Computed values

compound, space group, system, experiment, functional, remark, result
Pd5In, Pmm2, constrained to the Ag5In lattice, -, GGA-PBEsol, -, computed energy gap 0.0 eV
TaCo3, R-3m, -, volume = 12.21 Å³/atom (diffraction), EAM (force field), -, V/N 12 Å³ per atom
MgS, F-43m, uniaxial strain ∥ [111]: +1.5%, unstrained MgS (Fm-3m): highest zone-centre phonon = 240 cm⁻¹ (infrared spectroscopy), r²SCAN, without LO-TO splitting, ω_max(Γ) 333 cm^-1
In2Ga3NAs4, R3m, -, -, GGA-PBEsol, -, V/N 22 Å³ per atom
BaFe2Te3, Cmcm, -, -, LDA, -, electronic density of states near the Fermi level (within about 0.4 eV) 0.910 states/eV per atom; spin polarization ratio near the Fermi energy -12.12 %; largest on-site spin moment 2.151 Bohr magnetons
Ba2TiSnO6, P4/mmm, -, -, GGA-PBEsol, -, V/N 13 Å³ per atom
NbMnC, Pnc2, -, -, GGA-PBE, -, electronic density of states near the Fermi level (within about 0.4 eV) 0.684 states/eV per atom; spin polarization ratio near the Fermi energy 18.66 %; largest on-site spin moment 1.661 Bohr magnetons
Pt2CoPdSi8, R-3m, -, -, r²SCAN, doubtful: it includes the strain energy of another functional's geometry, E_f -0.4 eV per atom
rock-salt HfC, Fm-3m, -, -, RPBE+SOC, -, electronic density of states near the Fermi level (within about 0.2 eV) 0.138 states/eV per atom
zincblende GaSb, F-43m, -, -, TPSS, -, V/N 29 Å³ per atom
K3NiVO4, Cmcm, -, -, PBE+U, -, V/N 18 Å³ per atom
WMoTe4, -, "atomically thin sheet, +2.4% in-plane biaxial strain", -, PET-MAD-S 1.6 (machine-learned potential), -, strain energy per atom 13.49 meV/atom; average in-plane stress (tensile positive) 2.451 N/m